DFT results

DFT (r2SCAN) run on Pd7B3 in P63mc finished: energy of formation = -0.2 eV/atom
hybrid DFT (HSE06) run on Y6Pt2C in P2_1/c, monoclinic finished: energy of formation = -0.8 eV/atom
DFT (r2SCAN) run on RuAs in Pnma, orthorhombic finished: energy of formation = -0.3 eV/atom
hybrid DFT (HSE06) run on β-HgS in F-43m finished: energy of formation = -0.2 eV/atom; vs measured: formation enthalpy -53.6 kJ/mol (black, cubic)
DFT (r2SCAN) run on BeAl2S4 in I-42m, tetragonal finished: energy of formation = -1.2 eV/atom
DFT (r2SCAN) run on Ba3RhZn2 in Pnma, orthorhombic finished: energy of formation = -0.3 eV/atom
DFT (r2SCAN) run on Nd2MgGe2 in P4/mbm, tetragonal finished: energy of formation = -0.9 eV/atom
r²SCAN+rVV10 run on GeF4 in I-43m, cubic finished: energy of formation = -2.6 eV/atom
DFT (r2SCAN) run on SrGaSbO5 in P-1 finished: energy of formation = -2.3 eV/atom
DFT (r2SCAN) run on Ag2O3 in Fdd2 finished: energy of formation = 0.0 eV/atom; vs measured: formation enthalpy 33.9 kJ/mol (298 K)
HSE06+D3 run on GeIBr in P-3m1 finished: energy of formation = -0.4 eV/atom
r²SCAN+rVV10 run on HgIn2Se3 in C2/m, monoclinic finished: energy of formation = -0.5 eV/atom
DFT (r2SCAN) run on LiCrGeO4 in Imma finished: energy of formation = -2.2 eV/atom
r²SCAN+rVV10 run on Nb3C2 in P-3m1, trigonal finished: energy of formation = -0.6 eV/atom
optB86b-vdW run on 2H-WSe2 finished: energy of formation = -0.6 eV/atom; vs measured: formation enthalpy -190 kJ/mol, or -0.64 eV per atom (at 298 K)
DFT (r2SCAN) run on Mg2TiO4 in P4122 finished: energy of formation = -3.2 eV/atom; vs measured: Mg2TiO4 (Fd-3m): formation enthalpy -2164 kJ/mol (298 K)